HSE06 run on NbW2HSe6 (Cm) finished: theoretical electronic band gap = 1.25 eV
DD-r2SCANH with spin-orbit coupling run on BaScO2(OH) (Pm) finished: theoretical electronic band gap = 5.66 eV
HSE06 run on PmCuOSe (P4/nmm) (remark: 4f levels left out) finished: theoretical electronic band gap = 2.64 eV
G0W0 with spin-orbit coupling run on KLiCdTe2 (P3m1) finished: theoretical electronic band gap = 2.17 eV
HSE06 run on tetragonal Sr2MgTeO6 finished: theoretical electronic band gap = 4.73 eV
HSE06 run on K3RhH4F10 (P1) finished: theoretical electronic band gap = 4.68 eV
r2SCAN run on Li2Sr2H5Cl (P4mm) finished: theoretical electronic band gap = 2.95 eV
HSE06 run on Rb2Ga12Se13 (P1) finished: theoretical electronic band gap = 2.57 eV
r2SCAN+rVV10 run on zinc-blende calcium monotelluride, without spin polarization finished: theoretical electronic band gap = 3.29 eV [expt.: CaTe (Fm-3m): optical gap 4.1 eV]
HSE06 run on KNaSbF7 (P3) finished: theoretical electronic band gap = 5.39 eV
DD-r2SCANH with spin-orbit coupling run on K2AgAs (Cmcm) finished: theoretical electronic band gap = 2.22 eV
r2SCAN+rVV10 run on Mn2SnS4 (Cmmm) finished: theoretical electronic band gap = 0.51 eV
r2SCAN+U run on trilithium hexafluorovanadate (C2/m) finished: theoretical electronic band gap = 1.65 eV
HSE06 run on SrSn2Cl6 (P-62m) finished: theoretical electronic band gap = 3.25 eV
HSE06 run on ZnPtUO6 (P312) finished: theoretical electronic band gap = 3.07 eV
HSE06 run on K2RhInH6 (Fm-3m) finished: theoretical electronic band gap = 1.20 eV
rev-vdW-DF2 run on Ti2WS8 (Pm) finished: theoretical electronic band gap = 0.15 eV
HSE06 run on half-Heusler LiMgP (F-43m) finished: theoretical electronic band gap = 2.16 eV [expt.: band gap 2.3 eV (cubic MgAgAs type (C1b, half-Heusler), powder, 300 K, UV-Vis diffuse reflectance)]
r2SCAN run on IrZn2 (Cmcm) finished: theoretical electronic band gap = 0.00 eV [expt.: IrZn2 (phase not stated): band gap 0 eV (a metal, no gap)]
GW (G0W0 from r2SCAN) run on RbScO2 (P63/mmc) finished: theoretical electronic band gap = 5.98 eV
HSE06 run on NaCuCO3 (Ibca) finished: theoretical electronic band gap = 3.82 eV
r2SCAN run on Cs2LiPS4 (Fddd) finished: theoretical electronic band gap = 3.14 eV
HSE06 run on Cs2NaPO4 (P21/m) finished: theoretical electronic band gap = 6.22 eV
HSE06 run on LaAgNb4O12 (Pm) finished: theoretical electronic band gap = 3.04 eV
HSE06 run on K2Nb2WO9 (P3m1) finished: theoretical electronic band gap = 3.50 eV
HSE06 run on Ba2SrN3H3 (I4mm) finished: theoretical electronic band gap = 2.73 eV
HSE06 run on In2(NO2)Cl5 (P1) finished: theoretical electronic band gap = 4.40 eV
r2SCAN+rVV10 run on RbSrI3 (R-3) finished: theoretical electronic band gap = 4.61 eV
r2SCAN run on silver tetraiodomercurate(II) (P21) finished: theoretical electronic band gap = 1.18 eV [expt.: Ag2HgI4 (I-4): band gap 2.45 eV (nanostructure, diffuse reflectance)]
HSE06 run on Li4TiGeO6 (C2/c) finished: theoretical electronic band gap = 4.92 eV
HSE06 run on SrMg5SbAs3 (P3m1) finished: theoretical electronic band gap = 1.24 eV
r2SCAN run on Li4Sr3Ti2N6 (C2/m) finished: theoretical electronic band gap = 1.93 eV